Computed values

Calculations on SiS2 (space group P21/c) (under biaxial strain of +1% in the (100) plane) with PET-OMAD-S+D3(BJ) (machine-learned potential) yield a lowest zone-center optical phonon frequency (negative if imaginary) of 82.81 cm^-1.
With GGA-PBEsol, we obtain for TiMoRu3Ni3 (space group P4mm) a formation energy from the elements of -0.2 eV/atom.
With GGA-PBEsol, we obtain for ordered Hf0.5Zr0.5O2 (space group Pc) (ε_[001] = +1.5%, uniaxial) (remark: doubtful) a directionally averaged hole effective mass (harmonic mean) of 2.485 m₀.
Calculations on SnZr2O6 (space group C2) with GGA-PBEsol yield a lowest zone-center optical phonon frequency (negative if imaginary) of 58.78 cm^-1.
With r²SCAN, we obtain for cubic GeSe a shear modulus (VRH average) of 50.03 GPa, a VRH Young's modulus of 119.0 GPa, an elastic constant C11 of 177.5 GPa, an elastic constant C12 of 6.93 GPa, an elastic constant C44 of 34.48 GPa and a Poisson's ratio (Voigt–Reuss–Hill average) of 0.189.
Calculations on TiSn3O8 (space group Immm) with r²SCAN (remark: without LO-TO splitting) yield a highest Γ-point phonon frequency of 772 cm^-1.
Calculations on ZrVN2 (space group P-3m1) (-4.5% biaxial strain in the (0001) plane, other dimensions held) with SevenNet-l3i5 (machine-learned potential) yield a strain energy Es of 88.63 meV per atom and a direction-averaged in-plane stress σip (positive for tension) of -31.85 GPa.
Calculations on MgCdSnGeO6 (space group R3) with GGA-PBEsol yield a directionally averaged hole effective mass (harmonic mean) of 1.944 m₀.
Calculations on ZnInGaTe4 (space group C2) with GGA-PBEsol (remark: doubtful: it relaxed to a cell whose proportions differ from the given one's by over 8%) yield an average volume per atom of 31 A^3/atom.
With LDA, we obtain for Ni2SiAs (space group Pmn21) an average volume per atom of 12 A^3/atom.
Calculations on a two-dimensional crystal of ScSbSe3 with optB86b-vdW (remark: doubtful) yield an electron affinity (EA) of 5.3 eV.
With r2SCAN+D3(BJ), we obtain for antifluorite Mg2Si an average volume per atom of 21 A^3/atom. Experimentally, it has a volume of 21.22 Å³/atom (diffraction).
With GGA-PBEsol, we obtain for Ni2Zn2SbAs (space group P4mm) a formation energy from the elements of -0.1 eV/atom.
With WC, we obtain for Cr3S4-type Co3Se4 a density of states at the Fermi level of 0.824 states/eV per atom and a maximum local spin moment of 0.059 μB.
Calculations on Ba2ZrTiO6 (space group Pmm2) with GGA-PBE yield an average electron effective mass of 0.73 m₀.
With PET-OMAD-S (machine-learned potential), we obtain for Nb3Tl (space group Pm-3n) a formation energy from the elements of 0.1 eV/atom.
Calculations on TiHf2NbC4 (space group C2/m) (under biaxial strain of +1.6% in the (100) plane) with PET-OMat-S (machine-learned potential) yield an average volume per atom of 12 A^3/atom.
With SevenNet-l3i5 (machine-learned potential), we obtain for AgIn (space group P4/mmm) (under biaxial strain of +2% in the (110) plane) (remark: doubtful: it relaxed to a cell whose proportions differ from the given one's by over 8%) a strain energy Es of 1.841 meV per atom and a direction-averaged in-plane stress σip (positive for tension) of 0.696 GPa.
Calculations on CuIn2SnO6 (space group P-6m2) with GGA-PBEsol yield an average DOS within approximately ±0.2 eV of the Fermi level of 0.210 states/eV per atom and a maximum local spin moment of 0.546 μB.
With r2SCAN+D3(BJ), we obtain for YTaO4 (space group P-4m2) (remark: without LO-TO splitting) a highest Γ-point phonon frequency of 684 cm^-1. Experimentally, YTaO4 (C2/c) has a highest zone-centre phonon of 825 cm⁻¹ (powder, Raman at room temperature).
With GGA-PBEsol, we obtain for SnPbO3 (space group Amm2) (under biaxial strain of -2.4% in the (001) plane) a calculated minimum direct band gap of 2.414 eV. In experiments on unstrained SnPbO3 (Fd-3m), the band gap is 2.8 eV (powder, UV-vis diffuse reflectance).
Calculations on Bi3Se4Br (space group C2/m) with GGA-PBEsol yield a directionally averaged hole effective mass (harmonic mean) of 2.175 m₀.
With LDA, we obtain for Ga3P2As (space group P3m1) an average volume per atom of 20 A^3/atom.
Calculations on LiGaS2 (space group Amm2) with PET-MAD-S 1.6 (machine-learned potential) yield a formation energy from the elements of -1.1 eV/atom.